According to PET-OMat-S (machine-learned potential), SrNiO3 [P63mc] has an average volume per atom of 12.4 Å3/atom.

As measured, CrB (Cmcm) has a volume of 8.50 Å³/atom (diffraction). According to r2SCAN meta-GGA, tetragonal CrB [I41/amd] has an average volume per atom of 8.2 Å3/atom.

According to r2SCAN meta-GGA, Ta11Cr [Cmmm] (+0.8% biaxial strain in the (100) plane) has an average volume per atom of 17.7 Å3/atom.

At the vdW-DF2 level, Y2Pt3PdAl2 [P3m1, trigonal] (-1% axial strain in the [0001] direction) shows an average volume per atom of 20.3 Å3/atom.

At the rev-vdW-DF2 level, P2SeS2O2 [C2/c] shows an average volume per atom of 19.6 Å3/atom.

At the rigid-ion Morse (force field) level, Li10Zn4O9 [P4_2/nmc, tetragonal] ((001) in-plane biaxial strain of +1.5%) shows an average volume per atom of 9.7 Å3/atom.

Measurements on C24H12B2N4S4 (P-1) find a volume of 12.53 Å³/atom (173 K, diffraction). According to r²SCAN+D4, C24H12B2N4S4 [P-1, triclinic] has an average volume per atom of 12.3 Å3/atom.

According to PET-MAD-S 1.6 (machine-learned potential), LiGeBiSe3 [Pm, monoclinic] has an average volume per atom of 24.3 Å3/atom.

According to PET-OMAD-S (machine-learned potential), BiTeS [C2/m, monoclinic] ((001) in-plane biaxial strain of +1%) has an average volume per atom of 30.2 Å3/atom.

At the DFT (PBEsol) level, Ti2InAl [P4/mmm] (+1.6% biaxial strain in the (100) plane) shows an average volume per atom of 17.5 Å3/atom.

According to vdW-DF3-opt2, AlSbSe2Te [P3m1, trigonal] has an average volume per atom of 25.8 Å3/atom.

When YGa2 (P6/mmm) is measured, the volume is 21.05 Å³/atom (diffraction). At the MACE-MPA-0 (machine-learned potential) level, YGa2 [P6/mmm] shows an average volume per atom of 21.2 Å3/atom.

At the r2SCAN meta-GGA level, W3MoO12 [I4mm, tetragonal] (under an applied pressure of 3 GPa) shows an average volume per atom of 13.8 Å3/atom.

At the DFT (PBEsol) level, ZrHf4Co [P4/mmm, tetragonal] (-1.2% axial strain in the [001] direction) shows an average volume per atom of 19.3 Å3/atom.

When unstrained KMnF3 (Pm-3m) is measured, the volume is 14.66 Å³/atom (190 K, diffraction). At the DFT (PBEsol) level, KMnF3 [I4/mcm] (-3% uniaxial strain along [001]) (remark: not the ground state) shows an average volume per atom of 14.4 Å3/atom.

According to EAM (force field), Co3PtCu [R3m, rhombohedral] (under an applied pressure of 10 GPa) has an average volume per atom of 11.4 Å3/atom.

According to GAM, Ba2CuNi3P8 [P-4m2, tetragonal] (-3.6% axial strain in the [110] direction) has an average volume per atom of 17.5 Å3/atom.

According to HSE06 hybrid DFT, LaLuAl2O6 [P-3m1, trigonal] (under an applied pressure of 10 GPa) has an average volume per atom of 11.8 Å3/atom.

At the r2SCAN meta-GGA level, Nb3Mo5 [P4/mmm, tetragonal] shows an average volume per atom of 16.4 Å3/atom.

At the MACE-MPA-0 (machine-learned potential) level, NaLiRu2Se6 [C2] shows an average volume per atom of 21.5 Å3/atom.

According to PET-OMat-S (machine-learned potential), ZrVCu2Ga4 [P4mm] (-1.5% uniaxial strain along [100]) has an average volume per atom of 15.5 Å3/atom.

According to DFT (PBEsol), V2Ti3Si4 [P21/c] has an average volume per atom of 14.1 Å3/atom.

According to HSE06 hybrid DFT, Mg2Ti3O8 [C2/m, monoclinic] has an average volume per atom of 10.8 Å3/atom.

According to HSE06 hybrid DFT, Co3Pt2Ni [P3m1] has an average volume per atom of 13.3 Å3/atom.